DFT results

Compound & Space group & System & lab value & Theory & Calculated bandgap [eV] \\
\hline
Mn3Pt intermetallic & No. 221 & (110)-plane biaxial strain: +1% & unstrained Mn3Pt (cubic L1_2, Pm-3m): band gap 0 eV (metallic, no gap) & MVS & 0.00 \\
InGa6P5As2 & R3m & -2.25% uniaxial strain along [11-20], other dimensions held & - & hybrid DFT (HSE06) & 1.21 \\
Hf2TiRu3Fe3Sn3 & No. 44 & - & - & DFT (r2SCAN) & 0.22 \\
ZnO (zinc oxide) & No. 160 & +4.5% axial strain in the [0001] direction & unstrained ZnO (hexagonal): band gap 3.44 eV (direct, at low temperature) & DD-PBE0 & 2.13 \\
Hf2SnS6 & P-3m1 & - & - & M06-SX & 2.13 \\
ZnGeAs2 & No. 122 & keeping the ZnGeP2 lattice & unstrained ZnGeAs2 (chalcopyrite, I-42d): band gap 1.15 eV (at Γ) & DFT (PBEsol) & 0.71 \\
Heusler NbCo2Al & No. 225 & (001)-plane biaxial strain: -0.8% & - & hybrid DFT (HSE06) & 0.00 \\
CaAuAs (calcium gold arsenide) & No. 187 & +4.5% axial strain in the [1-100] direction & - & MN12-SX & 0.00 \\
CuCd2GaSe4 (copper cadmium gallium selenide) & No. 82 & - & - & hybrid DFT (HSE06) & 1.23 \\
SrCr2C2 & I4/mmm & -1% biaxial strain in the (001) plane & - & r2SCAN+rVV10 & 0.00 \\
Mn3SnGe2 (manganese tin germanide) & No. 191 & - & - & hybrid DFT (HSE06) & 0.00 \\
Si2CN4 & No. 41 & +2.4% axial strain in the [100] direction & - & hybrid DFT (HSE06) & 5.74 \\
CuInSiS4 & I-4 & +1% biaxial strain in the (001) plane & - & revM06 & 4.40 \\
ordered Mg0.2Cd0.8S0.4Se0.6 & No. 44 & - & - & hybrid DFT (HSE06) & 1.97 \\
V2TiSiC4 & No. 156 & +2.25% axial strain in the [0001] direction & - & hybrid DFT (HSE06) & 0.00 \\
HfNi6Al intermetallic & No. 123 & keeping the HfNi6Sn lattice & - & DFT (PBEsol) & 0.00 \\
Pb7Ge4Si & No. 156 & keeping the Sn7Ge4Si lattice & - & r2SCAN+SOC & 0.00 \\
Y2Ge2O7 & No. 12 & (001) biaxial strain, ε∥ = +2%, ε⊥ = 0 & - & evGW0@r2SCAN & 6.57 \\
In2Ti2O7 (indium titanium oxide) & No. 12 & (001)-plane biaxial strain: -1% & - & hybrid DFT (HSE06) & 4.91 \\
InB4PSbAs3 & No. 1 & - & - & hybrid DFT (HSE06) & 1.47 \\
PbCd3SeTe3 & Pmm2 & - & - & DFT (LDA) & 0.91 \\
NbSnO4 (niobium tin oxide) & No. 198 & - & - & hybrid DFT (HSE06) & 0.00 \\
Ag3AsSe4 & P-43m & - & - & OFR2 & 0.00 \\
Ba2BiNbO6 & R-3 & - & Ba2BiNbO6 (double perovskite, R-3): band gap 2.8 eV (film, 300 K, UV-vis-NIR absorption) & hybrid DFT (HSE06) & 3.17 \\